First-principles data

According to DFT-PBE, Lu2NiSi3 in Pnnm has a mean atomic volume of 17.3 Å³ per atom.
At the MACE-MPA-0 (machine-learned potential) level, Zn2Hg2Se3Te in Pm shows a mean atomic volume of 28.7 Å³ per atom.
At the DFT-PBEsol level, ordered Hg0.5Zn0.5S0.5Se0.5 in P3m1 (+0.8% (0001) biaxial strain) shows a mean atomic volume of 24.1 Å³ per atom.
When unstrained TiO2 (P42/mnm) is measured, the volume is 10.41 Å³/atom (diffraction). According to PET-OMat-S (machine-learned potential), TiO2(B) in C2/m (+3% biaxial strain in the (001) plane) has a mean atomic volume of 12.7 Å³ per atom.
At the SevenNet-0 (machine-learned potential) level, KBaZrNbO6 in F-43m (-0.8% (001) biaxial strain) shows a mean atomic volume of 14.2 Å³ per atom.
According to DFT (LDA), NbP in P-6m2 has a mean atomic volume of 15.5 Å³ per atom.
According to MACE-MPA-0 (machine-learned potential), ordered Sn0.5Ge0.5ZrO4 in P-4m2 has a mean atomic volume of 11.4 Å³ per atom.
According to MACE-MPA-0 (machine-learned potential), Cs2OsCl3Br3 in Fmm2 has a mean atomic volume of 35.7 Å³ per atom.
According to RPBE, Ba2AlTaO6 in Fm-3m (initial space group C2/m) has a mean atomic volume of 13.3 Å³ per atom.
According to PET-MAD-S 1.6 (machine-learned potential), Sb2PAs in R3m has a mean atomic volume of 27.5 Å³ per atom.
According to DFT-PBEsol, Pb3Nb2SnO9 in Cm has a mean atomic volume of 14.7 Å³ per atom.
As measured, unstrained Se (P3121) has a volume of 26.10 Å³/atom (diffraction). According to PET-MAD-S 1.6+D3(BJ) (machine-learned potential), trigonal Se in P3221 (-1% biaxial strain in the (0001) plane) (remark: doubtful: it relaxed to a cell whose proportions differ from the given one's by over 8%) has a mean atomic volume of 27.1 Å³ per atom.
Experimentally, Hf (P63/mmc) has a volume of 22.35 Å³/atom (diffraction). At the DFT (r2SCAN) level, Hf in Fm-3m shows a mean atomic volume of 22.6 Å³ per atom.
At the PET-OMat-S (machine-learned potential) level, TaWCN in Pmm2 (+3% uniaxial strain along [001]) shows a mean atomic volume of 11.0 Å³ per atom.
In the lab, VSi2 (P6422) shows a volume of 12.82 Å³/atom (diffraction). According to DFT-PBE, hexagonal VSi2 has a mean atomic volume of 12.8 Å³ per atom.
According to DFT-PBEsol, Pb3SnTi2O9 in P4mm has a mean atomic volume of 12.9 Å³ per atom.